GGA-PBEsol run on Ni5Cu2Au2 (Immm) finished: volume = 12.1 Å³ per atom
GGA-PBEsol run on Pd6AuCu (P4/mmm) finished: volume = 14.5 Å³ per atom
optB88-vdW run on Cs3RbO2 (P-4m2) finished: volume = 29.6 Å³ per atom
SevenNet-l3i5 (machine-learned potential) run on Li2AlH5 (P4/mmm) finished: volume = 9.7 Å³ per atom
PET-OMat-S (machine-learned potential) run on Sc3InN4 (Pm-3m), -1% (001) biaxial strain finished: volume = 11.8 Å³ per atom
PET-OMat-S (machine-learned potential) run on Ta12CoRh3 (Fm-3) finished: volume = 17.0 Å³ per atom
r²SCAN run on CdSe (R3m) finished: volume = 28.9 Å³ per atom [observed: CdSe (P63mc): volume = 28.05 Å³/atom (diffraction)]
BEEF-vdW run on UGa2 (P6/mmm) (remark: doubtful: the cell's symmetry or starting geometry may have kept it from a lower structure) finished: volume = 19.7 Å³ per atom [observed: volume = 20.52 Å³/atom (diffraction)]
rev-vdW-DF2 run on InSeCl (P3m1) finished: volume = 26.8 Å³ per atom
PET-OMAD-S+D3(BJ) (machine-learned potential) run on C3H9ISn (P21/m), 4.5 GPa finished: volume = 9.5 Å³ per atom
r2SCAN+rVV10 run on Sn5Ge3O8 (P4mm), -0.75% (001) biaxial strain finished: volume = 15.7 Å³ per atom
PET-OMat-S (machine-learned potential) run on SbCuTe2 (P21/m) finished: volume = 30.6 Å³ per atom
SevenNet-l3i5 (machine-learned potential) run on La4Pd5In (P4/mmm) finished: volume = 23.6 Å³ per atom
HSE run on IrSbTe (P213), +1% (111) biaxial strain finished: volume = 22.2 Å³ per atom
HSE06+D3(BJ) run on Hf2VS2Se4 (P-3m1) finished: volume = 21.4 Å³ per atom
r²SCAN run on Mg2PbZn2Te5 (I-4m2) finished: volume = 34.0 Å³ per atom
r²SCAN run on Ti4N3 (I4/mmm) finished: volume = 10.8 Å³ per atom
r²SCAN run on InGa4P4Sb (Imm2), +1% biaxial strain in the (001) plane finished: volume = 23.0 Å³ per atom
rVV10 run on TiMo2S3Se3 (Cm) finished: volume = 20.2 Å³ per atom
rVV10 run on ZrVS3Se (Pm), +1.5% strain applied along the [010] axis finished: volume = 21.4 Å³ per atom
r²SCAN run on AgIn3P2Se2 (P-4m2) finished: volume = 26.9 Å³ per atom
PET-OMat-S+D3(BJ) (machine-learned potential) run on PbGe3O8 (C2/m), +1.6% strain applied along the [010] axis finished: volume = 10.7 Å³ per atom
PET-OMAD-S (machine-learned potential) run on BeZnSeTe (Pmm2) finished: volume = 22.2 Å³ per atom
GGA-PBEsol run on MgZn5Te6 (P3m1) finished: volume = 28.7 Å³ per atom